Compound	Space group	Case	lab value	Method	Remark	net spin moment [μ_B/atom]
CrRuBa4O8	P4/mmm	-	-	PBE+U	-	0.00
Co6MoW	P-6m2	-	-	GGA-PBEsol	-	0.14
MnWB8	P2/m	-	-	GGA-PBE	-	0.06
NiCoSi	F-43m	-	-	DFT-LDA	-	0.35
EuGeN2	P3m1	-	-	GGA-PBEsol	-	1.68
CrSBr	Pmmn	collinear AFM, moments changing sign from one (110) plane to the next	CrSBr (orthorhombic layered van der Waals, Pmmn): saturation moment per atom = 0.9167 μB (single crystal, in a saturating field, magnetization)	GGA-PBEsol	-	0.00
TaCrS4	Cmmm	+1.5% strain applied along the [010] axis	-	GGA-PBE	-	0.45
FeBr3	R-3	-	-	rev-vdW-DF2	not the ground state	1.23
AlNi2AsO6	Cmcm	-	-	r2SCAN meta-GGA	-	0.00
FeBr2	-	2D slab, +4% equibiaxial in-plane strain	-	HSE06 hybrid DFT	-	1.33
bcc Fe	Im-3m	-	saturation moment per atom = 2.22 μB (from saturation magnetisation)	LDA (VWN)	-	2.17
ReLi2Cl6	R-3	-	-	optB86b-vdW	not the ground state	0.33